Simulation summary

Task: estimate the DFT (r2SCAN) result for Pt5Cu7 [Cm, #8] (+1.5% biaxial strain in the (001) plane).
Answer: unit-cell parameter a 11.46 Å, unit-cell edge length b 3.816 Å, unit cell dimension c 8.257 Å, density 14.76 g cm⁻³, average nearest-neighbour interatomic distance 2.565 Å and smallest first-neighbour distance of platinum 2.549 Å

Q: What does DFT (r2SCAN) give for L12 FePt3 [Pm-3m] (at 10 GPa) (remark: not the ground state)?
A: The unit-cell parameter a is 3.843 Å, the density is 18.76 g cm⁻³, the average nearest-neighbour interatomic distance is 2.717 Å, the smallest first-neighbour distance of platinum is 2.717 Å, the distance from Pt to its farthest first-shell neighbor is 2.717 Å and the relative volume change is -3.632 %.
In experiments on FePt3 (Pm-3m) at ambient pressure, a = 3.866 Å (X-ray powder diffraction). In experiments on FePt3 (isoferroplatinum, Pm-3m) at ambient pressure, the density is 18.41 g/cm³ (calculated from X-ray cell).

Q: What does DFT (r2SCAN) give for Y2ZnSb4 [P-4m2, #115]?
A: The unit-cell parameter a is 4.279 Å, the unit cell dimension c is 10.10 Å, the density is 6.554 g cm⁻³ and the average nearest-neighbour interatomic distance is 2.914 Å.

Task: estimate the DFT (PBEsol) result for Co3SiGe2 [P-3m1, #164].
Answer: unit-cell parameter a 4.003 Å, unit cell dimension c 4.961 Å, density 8.445 g cm⁻³ and average nearest-neighbour interatomic distance 2.429 Å

Task: estimate the DFT (r2SCAN) result for Mg3Pd4Ga2 [P-3m1, #164] (+1.2% biaxial strain in the (0001) plane).
Answer: unit-cell parameter a 4.429 Å, unit cell dimension c 8.294 Å, density 7.521 g cm⁻³, average nearest-neighbour interatomic distance 2.660 Å, smallest first-neighbour distance of magnesium 2.650 Å and distance from Mg to its farthest first-shell neighbor 3.293 Å

Task: estimate the DFT (PBEsol) result for a nanosheet of CrPS4.
Answer: unit-cell parameter a 7.163 Å, unit-cell edge length b 10.79 Å, average nearest-neighbour interatomic distance 2.107 Å and z_max − z_min of the atomic positions 3.629 Å

Q: What does DFT (r2SCAN) give for Nb5Mo3 [P4/mmm, #123] (at 5 GPa)?
A: The unit-cell parameter a is 3.209 Å, the unit cell dimension c is 12.91 Å, the density is 9.400 g cm⁻³, the average nearest-neighbour interatomic distance is 2.756 Å, the smallest first-neighbour distance of niobium is 2.748 Å and the distance from Nb to its farthest first-shell neighbor is 3.297 Å.

Task: estimate the DFT (r2SCAN) result for Ti6MoFe [I4/mmm, #139].
Answer: unit-cell parameter a 4.357 Å, unit cell dimension c 13.33 Å, density 5.762 g cm⁻³, average nearest-neighbour interatomic distance 2.683 Å, smallest first-neighbour distance of molybdenum 2.621 Å and distance from Mo to its farthest first-shell neighbor 2.621 Å

Task: estimate the DFT (r2SCAN) result for ScAgZn6 [Cmmm] (P4/mmm order).
Answer: unit-cell parameter a 5.864 Å, unit-cell edge length b 5.930 Å, unit cell dimension c 7.160 Å, density 7.271 g cm⁻³ and average nearest-neighbour interatomic distance 2.726 Å

Task: estimate the DFT (r2SCAN) result for Ca4TeSF4 [Cmmm] (+2.4% uniaxial strain along [010]).
Answer: unit-cell parameter a 5.406 Å, unit-cell edge length b 12.62 Å, unit cell dimension c 5.408 Å, density 3.564 g cm⁻³, average nearest-neighbour interatomic distance 2.520 Å and smallest first-neighbour distance of calcium 2.337 Å

Q: What does DFT (r2SCAN) give for Mg2Hf2Pt4SbAs3 [C2, #5] (-1.6% biaxial strain in the (001) plane)?
A: The unit-cell parameter a is 8.551 Å, the unit-cell edge length b is 12.19 Å, the unit cell dimension c is 6.128 Å, the density is 11.00 g cm⁻³, the average nearest-neighbour interatomic distance is 2.632 Å and the smallest first-neighbour distance of magnesium is 2.624 Å.

Q: What does DFT (PBEsol) give for Na2Ga2SeTe3 [Fmm2, #42] (+2.4% biaxial strain in the (010) plane)?
A: The unit-cell parameter a is 6.813 Å, the unit-cell edge length b is 11.22 Å, the unit cell dimension c is 11.48 Å, the density is 4.899 g cm⁻³, the average nearest-neighbour interatomic distance is 2.768 Å and the smallest first-neighbour distance of gallium is 2.463 Å.

Q: What does DFT (r2SCAN) give for MgPd6Ga [P4/mmm]?
A: The unit-cell parameter a is 3.931 Å, the unit cell dimension c is 7.726 Å, the density is 10.19 g cm⁻³ and the average nearest-neighbour interatomic distance is 2.734 Å.

Q: What does DFT (r2SCAN) give for TaPt2S4Te2 [C2/m, #12] (+4.5% biaxial strain in the (001) plane)?
A: The unit-cell parameter a is 19.51 Å, the unit-cell edge length b is 3.782 Å, the unit cell dimension c is 6.090 Å, the density is 7.084 g cm⁻³, the average nearest-neighbour interatomic distance is 2.509 Å and the smallest first-neighbour distance of sulfur is 2.413 Å.

Q: What does hybrid DFT (HSE06) give for Mg2Hg3S4Se [Imm2, #44]?
A: The unit-cell parameter a is 4.168 Å, the unit-cell edge length b is 4.173 Å, the unit cell dimension c is 29.08 Å, the density is 5.631 g cm⁻³ and the average nearest-neighbour interatomic distance is 2.513 Å.

Q: What does r²SCAN+rVV10 give for MgSn3O4 [P4mm, #99]?
A: The unit-cell parameter a is 3.820 Å, the unit cell dimension c is 19.00 Å, the density is 5.322 g cm⁻³ and the average nearest-neighbour interatomic distance is 2.123 Å.